Task: estimate the r²SCAN result for La3B2N3 in Cm.
Answer: D_calc 6.21 g/cm3, energy relative to competing phases 61 meV per atom and density of states at the Fermi level 0.29 per eV per atom

Q: What does r²SCAN give for In2Y in Imma, no. 74?
A: The net spin moment is 0.00 μ_B/atom.

Q: What does HSE give for Na2O6SbTa in P2_1/m, no. 11?
A: The computed Eg (direct) is 4.40 eV.

Task: estimate the r2SCAN+D4 result for W2MoSe6 in P-62m.
Answer: volume per atom 22.8 Å3/atom

Task: estimate the HSE06 with spin-orbit coupling result for LiMoS2 in P-1.
Answer: computed energy gap 1.59 eV

Q: What does HSE give for AgReO4 in I41/a?
A: The computed Eg (direct) is 3.57 eV.

Task: estimate the r2SCAN+rVV10 result for Bi8I3Pt5 in C2/m, no. 12.
Answer: spin polarization P of the electric current (P < 0 for minority spin) 0.0 %, rms Fermi velocity 4.70 10⁵ m/s, ωp,min over all directions 1.21 eV, ρλ product 50.1 10⁻¹⁶ Ω m², ρ × λ (best axis) 25.5 10⁻¹⁶ Ω m² and ρλ figure of merit along the least favorable axis 143.3 10⁻¹⁶ Ω m²

Q: What does HSE give for Ba2O7Sn2Sr in I4/mmm, no. 139?
A: The computed Eg (direct) is 4.23 eV.

Measurements on GeLi (I41/a) find a volume of 17.23 Å³/atom (293 K, diffraction).
Task: estimate the r²SCAN result for GeLi in P2/m, no. 10.
Answer: volume per atom 15.6 Å3/atom

Q: What does r2SCAN+rVV10 give for PdPt2In3 in Cmmm?
A: The largest principal value of the plasma frequency tensor is 8.91 eV and the range of the plasma energy ħω_p over all directions (highest minus lowest) is 5.78 eV.

Q: What does GGA-PBEsol give for La4Pt3 in I-43d, no. 220?
A: The spin polarization P of the electric current (P < 0 for minority spin) is 0.0 %.

Q: What does PBEsol, harmonic give for CsNaAc2O4 in P3m1?
A: The lowest Γ-point optical phonon frequency (PBEsol, negative if imaginary) is 23 cm-1, the GGA-PBEsol frequency of the top Gamma-point phonon excluding the LO shift is 401 cm-1, the PBEsol frequency of the softest cell-doubling mode (negative values denote imaginary modes) is 8 cm-1, the PBEsol frequency of the most unstable phonon mode (negative, or 0 if no mode is unstable) is 0 cm-1, the maximum phonon frequency (PBEsol) is 449 cm-1 and the PBEsol mean phonon frequency ⟨ω⟩ is 190 cm-1.

Task: estimate the r²SCAN result for AsF6Sb in Pm, no. 6.
Answer: D_calc 3.87 g/cm3, energy relative to competing phases 7 meV per atom and atomisation energy per atom 3.70 eV atom⁻¹

Q: What does r2SCAN+rVV10 give for AcHMgSn in P3m1, no. 156?
A: The D_calc is 6.77 g/cm3 and the atomisation energy per atom is 3.58 eV atom⁻¹.

Q: What does r2SCAN+rVV10 give for RbSbSe2 in C2/c (remark: without LO-TO splitting)?
A: The highest optical phonon frequency at Γ is 223 cm-1.

Q: What does r²SCAN give for CaCoY2 in R3m, no. 160?
A: The volume per atom is 30.0 Å3/atom.